When CdO (Fm-3m) is measured, the bulk modulus is 147 GPa (powder, high-pressure X-ray diffraction). We ran MACE-MPA-0 (machine-learned potential) on wurtzite CdO [P63mc] and found that its bulk modulus is 91 GPa. When ordered Ge0.2Si0.8 [R3m, No. 160] is calculated with DFT-PBE, the mean electron mass is 0.26 electron masses.